Calculated properties

* Cd3HgS3Se [Pm]: GGA-PBE atomic volume 27 A^3/atom
* Ta2O5 [Cmmm], -1.5% uniaxial strain along [100]: PET-OMAD-S (machine-learned potential) atomic volume 14 A^3/atom; vs observed: unstrained Ta2O5 (Pmmm): volume 12.73 Å³/atom (diffraction)
* Fe3CoPdNi [Amm2]: GGA-PBE atomic volume 12 A^3/atom
* LiPbGe [P6_3/mmc]: DFT-LDA atomic volume 22 A^3/atom
* SnSi3 [P-4m2]: GGA-PBEsol atomic volume 23 A^3/atom
* CdTe [P6_3/mmc]: MACE-MPA-0 (machine-learned potential) atomic volume 29 A^3/atom; vs observed: CdTe (F-43m): volume 34.01 Å³/atom (diffraction)
* CoPt2Ni2Si4 [P3m1]: SevenNet-0 (machine-learned potential) atomic volume 14 A^3/atom
* Cu4GaAsO8 [I-4m2]: GGA-PBEsol atomic volume 11 A^3/atom
* LiNb2O5 [Pmmn]: PBE+D3(BJ) atomic volume 12 A^3/atom
* galena (PbS) [Fm-3m], started as R3m: DFT-LDA atomic volume 25 A^3/atom; vs observed: volume 25.86 Å³/atom (120 K, diffraction)
* ZrTiSi2 [Pmn2_1], -1.5% uniaxial strain along [100]: PET-OMat-S (machine-learned potential) atomic volume 16 A^3/atom
* Au, at 16 GPa: EAM (force field) atomic volume 16 A^3/atom; vs observed: Au (Fm-3m) at ambient pressure: volume 16.88 Å³/atom (293 K, diffraction)
* HfZr3C4 [Pm-3m], -1% uniaxial strain along [111]: r2SCAN meta-GGA atomic volume 13 A^3/atom
* GaIn2AlO6 [R3]: r2SCAN meta-GGA atomic volume 11 A^3/atom
* orthorhombic CaTiO3 [Pnma], -1% uniaxial strain along [001]: PET-MAD-S 1.6 (machine-learned potential) atomic volume 11 A^3/atom; vs observed: unstrained CaTiO3 (Pnma): volume 11.18 Å³/atom (298 K, diffraction)
* HoNi2Sn2 [P4/nmm]: GGA-PBE atomic volume 19 A^3/atom
* RbSrVO4 [P2_12_12_1]: PBE+U atomic volume 17 A^3/atom
* Sr3CuFe2O6 [P4/mmm], +1.5% uniaxial strain along [100]: MACE-MPA-0 (machine-learned potential) atomic volume 14 A^3/atom
* Ir, at 20 GPa: MEAM (force field) atomic volume 13 A^3/atom; vs observed: Ir (Fm-3m) at ambient pressure: volume 14.15 Å³/atom (diffraction)
* infinite-layer SrFeO2 [P4/mmm], no spin: GGA-PBE atomic volume 13 A^3/atom; vs observed: SrFeO2 (P4/mmm): volume 13.84 Å³/atom (diffraction)
* Ti2PtCu [P4/mmm]: GGA-PBE atomic volume 15 A^3/atom
* rutile GeO2 [P4_2/mnm], at 10 GPa: PBE+D3 atomic volume 9 A^3/atom; vs observed: GeO2 (P42/mnm) at ambient pressure: volume 9.23 Å³/atom (diffraction)
* Ta2Co21B6 [Fm-3m]: GGA-PBE atomic volume 10 A^3/atom
* AcN [P63mc], -0.75% biaxial strain in the (0001) plane: PET-OMat-S (machine-learned potential) atomic volume 25 A^3/atom
* Ta3Nb3Ge2 [R32]: GGA-PBEsol atomic volume 17 A^3/atom
* SiO2 [C2]: rSCAN atomic volume 17 A^3/atom; vs observed: SiO2 (P3221): volume 12.55 Å³/atom (diffraction)
* Au2BrI [Amm2], +1% biaxial strain in the (010) plane: PBE+D3(BJ) atomic volume 28 A^3/atom
* ferroelectric LiTaO3 [R3c]: GGA-PBE atomic volume 11 A^3/atom; vs observed: volume 10.57 Å³/atom (293 K, diffraction)
* TaNb4 [Fmmm]: GGA-PBE atomic volume 18 A^3/atom
* La2FeAlO6 [Fm-3m]: r2SCAN meta-GGA atomic volume 11 A^3/atom
* ZrN [P6_3/mmc], -2% uniaxial strain along [1-100]: r2SCAN meta-GGA atomic volume 12 A^3/atom; vs observed: unstrained ZrN (Fm-3m): volume 11.99 Å³/atom (diffraction)
* Sc4YN5 [C2/m]: GGA-PBEsol atomic volume 12 A^3/atom